HISS gives GaHgZnV [Pmmm, No. 47] a density of states within about 0.4 eV of the Fermi level of 0.231 states/eV per atom. r2SCAN+rVV10 predicts that Sn3WS2Se6 [P3m1, No. 156] has a density of states within about 0.4 eV of the Fermi level of 0.198 states/eV per atom. r2SCAN+D3(BJ) gives TaS2 [Pa-3, No. 205] a density of states within about 0.4 eV of the Fermi level of 0.814 states/eV per atom and an energy relative to the P42/mnm structure of 272.3 meV/atom. LDA predicts that GaAl2Mn [P63/mmc, No. 194] (magnetic configuration: parallel) has a density of states within about 0.4 eV of the Fermi level of 0.826 states/eV per atom, a spin polarisation near the Fermi level of -41.97 % and a largest spin moment on one atom of 0.889 μB. LDA gives Sn2Ag2Ca3P4 [P-3m1, No. 164] a density of states within about 0.4 eV of the Fermi level of 0.141 states/eV per atom. r2SCAN predicts that ordered Zr0.5Ti0.5Co [P42/mmc, No. 131] has a density of states within about 0.4 eV of the Fermi level of 0.618 states/eV per atom, a spin polarisation near the Fermi level of 58.56 %, a largest spin moment on one atom of 1.432 μB and an energy relative to the Fm-3m order of 1.888 meV/atom. r2SCAN+rVV10 gives Al5CoRh2W2 [P-1, No. 2] (P-1 ordered phase) a density of states within about 0.4 eV of the Fermi level of 0.406 states/eV per atom. r2SCAN gives GaFe8N4 [I4/m, No. 87] a density of states within about 0.4 eV of the Fermi level of 0.700 states/eV per atom, a spin polarisation near the Fermi level of -37.35 % and a largest spin moment on one atom of 2.225 μB. r2SCAN predicts that Ni5AuPt4 [P4/mmm, No. 123] (non-spin-polarized) has a density of states within about 0.4 eV of the Fermi level of 1.596 states/eV per atom and an energy relative to the ferromagnetic start of 121.3 meV per Ni atom. SCAN+rVV10 predicts that UNi2Ge2 [I4/mmm] has a density of states within about 0.4 eV of the Fermi level of 1.604 states/eV per atom and a largest spin moment on one atom of 2.198 μB. PBEsol predicts that Co6PdPt5 [Immm, No. 71] ((001) biaxial strain, ε_∥ = +2.4%, ε_⊥ = 0) has a density of states within about 0.4 eV of the Fermi level of 1.212 states/eV per atom, a spin polarisation near the Fermi level of -62.45 %, a largest spin moment on one atom of 1.950 μB and a mean in-plane stress, positive in tension of 11.10 GPa. r2SCAN gives orthorhombic NiLuO3 a density of states within about 0.4 eV of the Fermi level of 0.136 states/eV per atom, a spin polarisation near the Fermi level of 98.85 % and a largest spin moment on one atom of 0.958 μB. In the lab, it shows an ordered moment of 1.4 μB (for Ni, the larger of two Ni sites' moments, at 2 K, by neutron diffraction, on a powder). r2SCAN gives CoVSi [Pnma, No. 62] (under biaxial strain of +1% in the (010) plane) a density of states within about 0.4 eV of the Fermi level of 0.623 states/eV per atom, an energy relative to the unstrained cell of 2.333 meV/atom and a mean in-plane stress, positive in tension of 3.172 GPa. HSE06 gives TiN [F-43m, No. 216] a density of states within about 0.4 eV of the Fermi level of 0.287 states/eV per atom. r2SCAN gives Cu2C3S3 [P-1] a density of states within about 0.4 eV of the Fermi level of 0.209 states/eV per atom. r2SCAN+SOC predicts that HfZr6In [Amm2] has a density of states within about 0.4 eV of the Fermi level of 1.156 states/eV per atom. r2SCAN predicts that SnCdSb2 [Amm2, No. 38] has a density of states within about 0.4 eV of the Fermi level of 0.206 states/eV per atom and an energy relative to the I-42d order of 50.49 meV/atom. r2SCAN predicts that TaNb2W5 [Cmcm] has a density of states within about 0.4 eV of the Fermi level of 0.517 states/eV per atom and an energy relative to the I4/mmm order of -6.773 meV/atom. WC gives InAgTe2 [Amm2, No. 38] a density of states within about 0.4 eV of the Fermi level of 0.232 states/eV per atom. PBEsol gives Cd6SnS3Se4 [R3m, No. 160] (remark: doubtful) a density of states within about 0.4 eV of the Fermi level of 0.119 states/eV per atom. r2SCAN predicts that Pt2V2S6TeSe [P1, No. 1] (magnetic ordering: ferromagnetic) has a density of states within about 0.4 eV of the Fermi level of 0.246 states/eV per atom, a spin polarisation near the Fermi level of 55.85 % and a largest spin moment on one atom of 1.228 μB. PBEsol predicts that W2Ba4SO7 [C2/m, No. 12] has a density of states within about 0.4 eV of the Fermi level of 0.355 states/eV per atom, a shear modulus (Hill average) of 48.18 GPa, a Young's modulus (Hill average) of 127.3 GPa, a Poisson's ratio (Hill average) of 0.321, a longitudinal speed of sound in a polycrystal of 4.886 km/s and a transverse speed of sound in a polycrystal of 2.509 km/s. LAK gives r-Al2Ti (under biaxial strain of -1.5% in the (001) plane) a density of states within about 0.4 eV of the Fermi level of 0.400 states/eV per atom. TM predicts that Ga3In3PSb5 [Pmm2, No. 25] (under biaxial strain of -1.2% in the (001) plane) has a density of states within about 0.4 eV of the Fermi level of 0.402 states/eV per atom.